Simulation summary

We ran RPA, on RPBE's structures on the (110) tetragonal Cu3AsTe4 surface [I-42m, no. 121] (sites: 1) and found that its adsorption energy of H in the RPA is -0.02 eV.

When hexagonal H6SiC2P2O6 [P63, no. 173] is calculated with r2SCAN+rVV10, the energy of formation is -1.4 eV per atom.

When orthorhombic ordered Hf0.5Zr0.5O2 [Cmmm, no. 65] is calculated with DFT-r2SCAN, the theoretical band gap is 4.2 eV.

We ran DFT-HSE06 on monoclinic NaYGaSbO6 [Pc, no. 7] and found that its theoretical band gap is 4.4 eV.

We ran DFT-r2SCAN on orthorhombic Ba8Sn3Sb4O24 [Cmmm, no. 65] and found that its density is 6.87 g/cm³, its energy above competing phases is 15 meV/atom and its cohesive energy is 5.04 eV/atom.

We ran r2SCAN (on a learned potential's structures, which DFT didn't relax again where its forces were small, with any size correction from that potential's own relaxations) on Sr2FeTiO6 [I4/m] (ion: H, by: interstitial, directions: 3) (remark: here with no correction for the supercell's size) and found that its migration barrier for interstitial H in all three directions is 0.41 eV.

When monoclinic BaRu(SO4)2 [C2/m, no. 12] is calculated with DFT-HSE06, the net moment is 0.0 μB per atom.

We ran an estimate of Ce³⁺'s light (PBEsol ΔSCF and a learned potential's force constants, scaled to measurement) on orthorhombic CaLuYO4 [Pnma, no. 62] and found that its estimated energy of Ce³⁺'s 5d-4f emission is 2.31 eV.

When Cu_i in monoclinic MoTeO6 [Pc, no. 7] is calculated with DFT-r2SCAN, the binding energy of one added Cu atom is -0.25 eV, the volume that one added Cu atom takes up is 25.0 Å³ and the change of the cell's net moment with one Cu atom added is 1 μB.

We ran r2SCAN+rVV10 on the (001) monoclinic Cs2Hf4Ta2N9 surface [C2/m, no. 12] and found that its work function is 2.2 eV.

We ran DFT-HSE06 on tetragonal Sr10Co4N9 [P4/n, no. 85] and found that its theoretical band gap is 1.0 eV.

We ran DFT-r2SCAN on CsSc4RuS4 [R-3m] (remark: the magnetic order is undecided) and found that its net moment is 0.0 μB per atom.

We ran DFT-r2SCAN on a dilute Cr solute in beta-Ta2N and found that its heat of solution of Cr on Ta's site is 1.03 eV, its heat of solution of Cr on Ta's site at saturation is 1.03 eV, its change of volume by one atom of Cr on Ta's site is -3.1 Å³ and its binding energy of Cr on Ta's site with a vacancy is 0.35 eV.

When Ni_Cu in orthorhombic LiCuAl2S4 [Pmn21, no. 31] is calculated with the study of a defect (r2SCAN, along one configuration coordinate), the room-temperature width of the acceptor's emission band is 0.32 eV and the defect's Huang-Rhys factor is 6.5.

When orthorhombic LiGdSi2N4 [Pca21, no. 29] is calculated with r2SCAN+U, at the ground state's structure, the estimated depth of Ce³⁺'s 5d level below the conduction band is 0.73 eV.

We ran DFT-r2SCAN on orthorhombic Nb2BN [Cmcm, no. 63] and found that its density is 7.92 g/cm³, its energy above competing phases is 33 meV/atom, its cohesive energy is 7.02 eV/atom and its states at Fermi level is 0.27 per eV per atom. In the lab, it shows a density of 7.85 g/cm³ (orthorhombic, powder, X-ray density, nitrogen-deficient Nb2BN(1-x), X-ray diffraction).

We ran DFT-r2SCAN on monoclinic Sc7Al9O24 [Cm, no. 8] and found that its net moment is 0.0 μB per atom.

When HfTiPbN [P-6m2] is calculated with DFT-r2SCAN (remark: the magnetic order is undecided), the net moment is 0.0 μB per atom.

When the (001) orthorhombic NiTiF8 surface [Pmmn, no. 59] is calculated with r2SCAN+rVV10, the semilocal ionisation energy is 10.13 eV and the semilocal electron affinity is 8.51 eV.

We ran DFT-HSE06 on monoclinic MgCdBe2Te4 [Pc, no. 7] and found that its theoretical least direct gap is 2.82 eV.

We ran r2SCAN+rVV10 on triclinic LiMo3Re3Te8 [P1, no. 1] and found that its bulk modulus is 53 GPa.

We ran DFT-HSE06 on monoclinic Ac2Be2O5 [C2/c, no. 15] and found that its theoretical least direct gap is 5.82 eV and its theoretical band gap with spin-orbit coupling is 5.79 eV.

We ran DFT-HSE06 on Mg30Zn8ZrO40 [P3] and found that its theoretical band gap is 3.9 eV.

We ran DFT-PBEsol on cubic CaZr20Nb6N27 [Fm-3m, no. 225] and found that its density is 7.47 g/cm³, its energy above competing phases is 37 meV/atom and its states at Fermi level is 0.29 per eV per atom.

We ran DD-r2SCANH with spin-orbit coupling on triclinic K12PdTi11S30 [P1, no. 1] and found that its theoretical band gap is 1.6 eV.

When Ti4Co7Si4 [P-43m] is calculated with DFT-r2SCAN, the net moment is 0.3 μB per atom.

When rhombohedral Cr2Mo3O12 [R-3c, no. 167] is calculated with r2SCAN+U, the largest atomic moment is 2.36 μB, the magnetisation is 0.00 T and the lead of parallel spins over the best other order is -10 meV per magnetic atom.

When trigonal Hf9Ga2C6 [P-31m, no. 162] is calculated with DFT-r2SCAN, the volume is 15 Å³ per atom.

When Ba7Ca8Pd(O2)16 [P1] (no spin) is calculated with PBE0, the density is 4.38 g/cm³.

When trigonal MgHfBi2 [P-3m1, no. 164] is calculated with DFT-r2SCAN, the density is 9.47 g/cm³, the energy above competing phases is 2 meV/atom, the cohesive energy is 3.42 eV/atom and the states at Fermi level is 0.34 per eV per atom.

We ran DFT-r2SCAN on hexagonal Ti3W2Si3C [P63/mcm, no. 193] and found that its bulk modulus is 213 GPa.

When Zr5N6 [R-3m] is calculated with DFT-r2SCAN, the net moment is 0.0 μB per atom.